Calculated properties

r2SCAN+SOC run on PtCu4 in I4/mmm finished: calculated bandgap energy = 0.00 eV
HISS run on SnZrBr6 in R-3 finished: calculated bandgap energy = 2.84 eV
HSE run on Ir5RhAl6 in Cmmm, (010)-oriented surface, 12.7 Å thin film finished: calculated bandgap energy = 0.00 eV
rev-vdW-DF2 run on ZrTi3Se8 in P2/m finished: calculated bandgap energy = 0.00 eV
HSE12 run on MgPbF6 in R-3 finished: calculated bandgap energy = 6.06 eV
HISS run on Ta10BiSb in C2/m finished: calculated bandgap energy = 0.00 eV
GW (G₀W₀@r2SCAN) run on Al2GeS in I-42d, (110)-oriented surface, 7.9 Å thin film finished: calculated bandgap energy = 1.85 eV
HSE run on lanthanum scandate in P2_1/m finished: calculated bandgap energy = 5.33 eV [measured: LaScO3 (Pnma): band gap = 6.0 eV (onset of optical conductivity)]
HSE run on YInSe3 in R3c, (11-20)-oriented surface, 14.1 Å thin film finished: calculated bandgap energy = 1.71 eV
r²SCAN run on HfTi3V2Ta4C10 in Pm finished: calculated bandgap energy = 0.00 eV
GGA-PBEsol run on CrCuAl in P4/nmm, (001) surface, 8.4 Å film finished: calculated bandgap energy = 0.00 eV
DFT-LDA run on TaPt2Si3, thin (010)-oriented layer, approximately 9 Å thick, indexed in the unit cell of the ordered structure finished: calculated bandgap energy = 0.00 eV
HSE run on Cd5S3Te2 in Imm2, (100) surface, 4.3 Å film finished: calculated bandgap energy = 2.97 eV [measured: CdS0.6Te0.4 (alloy): optical gap = 1.54 eV (film, direct allowed transition, Tauc plot)]
GGA-PBEsol run on Co4Ni in Immm, (001)-oriented surface, 6.1 Å thin film finished: calculated bandgap energy = 0.00 eV
r2SCAN+SOC run on Sc6Te2Se in C2/m finished: calculated bandgap energy = 0.00 eV
HSE run on Ba3Y4O9 in R3 finished: calculated bandgap energy = 4.87 eV [measured: band gap = 5.59 eV (powder, diffuse reflectance)]
GGA-PBEsol run on Fr2GeAs2 in Ibam finished: calculated bandgap energy = 0.60 eV
AM05 run on Ag2Co6CuIrAl6 in I4mm finished: calculated bandgap energy = 0.00 eV
HSE run on MnRhNiGa in F-43m finished: calculated bandgap energy = 0.00 eV
r2SCAN+rVV10 run on NbNi2 in I4/mmm finished: calculated bandgap energy = 0.00 eV
HSE run on InGaAsSb in P4mm, (110)-oriented surface, 8.1 Å thin film finished: calculated bandgap energy = 0.00 eV
GGA-PBEsol run on Pb2Sn2SSe3 in P4mm, (110)-oriented surface, 11.9 Å thin film finished: calculated bandgap energy = 0.58 eV
HSE run on Ti4NbGe3 in I4/mcm finished: calculated bandgap energy = 0.00 eV
HISS+SOC run on TaW2Mo in F-43m finished: calculated bandgap energy = 0.00 eV
TASK run on La3BiS2 in P-3m1 finished: calculated bandgap energy = 0.00 eV
HSE03 run on TiMoAl2 in Imm2, (010)-oriented surface, 8.4 Å thin film finished: calculated bandgap energy = 0.00 eV
HSE12 run on TiNb in P4/mmm, (110)-oriented surface, 9.7 Å thin film finished: calculated bandgap energy = 0.00 eV
evGW@r2SCAN run on Al3GaSi2O10 in Cm finished: calculated bandgap energy = 8.35 eV
HSE run on ScGeSe in P4/nmm finished: calculated bandgap energy = 0.00 eV
r²SCAN run on Sn2PtSe6 in P-31m finished: calculated bandgap energy = 1.08 eV
HSE run on Ga3AlP3As in Pmm2 finished: calculated bandgap energy = 2.13 eV
HSE run on HfTi2Sb in Cmcm, (001)-oriented surface, 3.9 Å thin film finished: calculated bandgap energy = 0.00 eV